| crystal | symmetry | system | functional | remark | calculated E_g [eV] | observed |
|---|---|---|---|---|---|---|
| Lu2Zn2Al4SiGe | No. 38 | - | HISS | - | 0.0 | - |
| HfW5Ga2 | No. 115 | - | hybrid DFT (HSE06) | - | 0.0 | - |
| AgCd2GaO4 | No. 31 | - | SG4 | doubtful: the gap is so narrow that the bands may be crossed or inverted | 0.1 | - |
| wurtzite SiGe | - | - | MS2 | - | 0.8 | Si0.5Ge0.5 (alloy, amorphous): optical gap = 1.43 eV (film, hydrogenated a-Si,Ge:H, about 50 at.% Ge, magnetron sputtered, Tauc plot) |
| Rh2Ga2Sn | P-3m1 | - | vdW-DF | - | 0.0 | - |
| Hf3WAl2 | No. 164 | - | DFT (r2SCAN) | - | 0.0 | - |
| Ag2Zn2TeO6 | C2/m | at 16 GPa | hybrid DFT (HSE06) | - | 1.6 | - |
| MnFe2Sn3 | No. 65 | - | hybrid DFT (HSE06) | - | 0.0 | - |
| Zr2CoGe | No. 11 | - | HSEsol | - | 0.0 | - |
| SnPt2S2Se4 | No. 12 | - | r2SCAN+D3(BJ) | - | 0.7 | - |
| CsRbSe | No. 131 | - | hybrid DFT (HSE06) | - | 2.5 | - |
| Ir4PdAuZn6 | No. 139 | - | BEEF-vdW | - | 0.0 | - |
| N3SO2F | No. 9 | pressure: 0.5 GPa | HSE06+D3(BJ) | - | 6.3 | - |
| OsO4 | No. 121 | pressure: 6 GPa | DSH | - | 5.8 | - |
| stannite Cu2HgGeS4 | - | (110)-plane biaxial strain: -0.5% | hybrid DFT (HSE06) | - | 1.2 | unstrained Cu2HgGeS4 (high-temperature orthorhombic, Pmn21): band gap = 1.6 eV |
| MgGa2SnN4 | No. 121 | - | hybrid DFT (HSE06) | - | 2.4 | - |
| ZnSnO3 | No. 38 | - | PBE0+SOC | - | 2.9 | ZnSnO3 (R-3): optical gap = 3.7 eV (at an unstated temperature, by optical absorption) |
| Sr3PdAs4 | Immm | - | rev-vdW-DF2 | - | 0.0 | - |
| MgGa2GeN4 | I-42m | - | LDA (VWN) | - | 2.2 | - |
| Sb2Se3 | No. 167 | - | DD-r2SCANH+SOC | - | 0.6 | Sb2Se3 (phase not stated): band gap = 1.2 eV (direct, approximate value) |
| Mg3Ca | No. 225 | lattice fixed to that of Mg3La | DFT (LDA) | - | 0.0 | - |
| Cs4Na2Li2TeSe3 | No. 42 | pressure: 3 GPa | hybrid DFT (HSE06) | - | 3.2 | - |
| Cd2ZnS2Te | No. 44 | - | DFT (PBEsol) | - | 0.5 | - |
| ZrHf2S2Se4 | No. 5 | - | r2SCAN+rVV10 | - | 0.9 | - |
| TiV2MoO6 | No. 146 | (11-20)-plane biaxial strain: -1.2% | hybrid DFT (HSE06) | doubtful | 1.3 | - |
| LiCuInAlTe2S2 | No. 1 | - | hybrid DFT (HSE06) | - | 2.3 | - |
| K2MgGeSe4 | I-42m | +3.6% biaxial strain in the (110) plane, other dimensions held | AM05 | - | 2.0 | - |
| CsLiGeF6 | No. 149 | biaxially strained by +3% in the (0001) plane, cell otherwise fixed | hybrid DFT (HSE06) | - | 8.4 | - |
| CsKWO2F4 | No. 8 | biaxially strained by +3% in the (001) plane, cell otherwise fixed | RS-DDH | - | 7.1 | - |
| BaCaSnBi | Pmmm | - | hybrid DFT (HSE06) | - | 0.0 | - |
| Ba4Si2Se3S5 | No. 1 | - | CAM-B3LYP+SOC | - | 6.3 | - |
| zinc-blende BeSe | F-43m | +3% biaxial strain in the (001) plane, other dimensions held | DFT (PBEsol) | - | 2.4 | unstrained BeSe (F-43m): band gap = 4.2 eV |